formula  space group  system  method  remark  result  lab value
B20 CoSi  P2₁3, No. 198  biaxially strained by +2.4% in the (001) plane  MACE-MPA-0 (machine-learned potential)  without LO-TO splitting  highest zone-center phonon 400 cm-1  unstrained CoSi (B20 cubic, P213): highest zone-centre phonon 423.4 cm⁻¹ (single crystal, 40 K, inelastic neutron scattering)
cubic ZrO2  Fm-3m  at 5 GPa  GGA-PBE  -  calculated smallest direct gap 3.809 eV  ZrO2 (monoclinic, P21/c) at ambient pressure: smallest direct gap 5.3 eV (electron energy loss spectroscopy)
iron rhodium oxide (FeRhO₄)  -  2D sheet, same cell size and shape as FeCoO₄  GGA-PBEsol  -  mean distance to the nearest neighbour 1.884 Å; height between the outermost atoms 2.168 Å; mean distance from the Rh site to its 6 nearest neighbours 1.980 Å  -
fluorite CdF2  Fm-3m  +0.8% biaxial strain in the (111) plane  DFT-LDA  -  energy relative to the unstrained cell 0.607 meV/atom; mean in-plane stress, positive in tension 0.946 GPa  -
chromium silicide (CrSi)  P2₁3, No. 198  uniaxially strained by +1.5% along [111]  CHGNet 0.3.0 (machine-learned potential)  -  volume 12.2 Å³/atom  unstrained CrSi (P213): volume 12.33 Å³/atom (diffraction)
intermetallic FeCoAgPb  F4̄3m, No. 216  -  GGA-PBE  -  lattice constant a 6.444 Å; density 10.67 g/cm³; mean distance to the nearest neighbour 2.790 Å; shortest distance from Ag to its first shell of neighbours 2.790 Å; longest distance from Ag to its first shell of neighbours 2.790 Å  -
cadmium sulfide (CdS)  P6₃mc, No. 186  biaxially strained by +1.5% in the (101̄0) plane  Stillinger-Weber (force field)  -  energy relative to the unstrained cell 4.525 meV/atom; mean in-plane stress, positive in tension 1.914 GPa  -
Ba₂OI₂  Cmmm, No. 65  uniaxially strained by +1% along [010]  GGA-PBE  -  volume 36.3 Å³/atom  -